{"formula": "Y-Ni-Ir compound YNi2Ir3", "sg": "P6/mmm", "xc": "r²SCAN", "remark": "metallic, and in good metals electrons carry most of the heat", "ratio of bulk modulus to shear modulus": 2.28, "vl [km/s]": 5.10, "S-wave velocity VS [km/s]": 2.68, "Debye velocity [km/s]": 3.00, "Debye temp. [K]": 358, "lower limit of lattice thermal conductivity [W/(m K)]": 0.93}
{"formula": "half-Heusler YPtSb", "xc": "r²SCAN", "ratio of bulk modulus to shear modulus": 2.04, "vl [km/s]": 4.34, "S-wave velocity VS [km/s]": 2.36, "Debye velocity [km/s]": 2.64, "Debye temp. [K]": 273, "lower limit of lattice thermal conductivity [W/(m K)]": 0.61, "lab value": "longitudinal speed of sound = 4.409 km/s (polycrystal, 92.4% dense, ultrasonic pulse echo), transverse speed of sound = 2.512 km/s (polycrystal, 92.4% dense, ultrasonic pulse echo), Debye temperature = 283 K (polycrystal, 92.4% dense, from elastic constants, from ultrasonic pulse-echo speeds of sound)"}